Simulation summary

DFT (r2SCAN) gives the Ru-Cu-Ga compound Ru$_{4}$CuGa$_{5}$ (space group #123) a cell volume per atom of 13.4 A^3/atom. DFT (r2SCAN) predicts that ruthenium platinum nickel silicide (RuPt$_{4}$NiSi$_{4}$) (space group #38) (-0.5% [100] uniaxial strain) has a cell volume per atom of 14.3 A^3/atom. Experimentally, C9H11ClN2O (P-1) at ambient pressure has a volume of 10.41 Å³/atom (293 K, diffraction). r2SCAN+D3(BJ) predicts that C$_{9}$H$_{11}$ClN$_{2}$O (space group #2) (under an applied pressure of 1.5 GPa) has a cell volume per atom of 8.9 A^3/atom. DFT (r2SCAN) gives Zr3Sc3Rh4In6 (space group Amm2) (at 8 GPa) a cell volume per atom of 18.7 A^3/atom.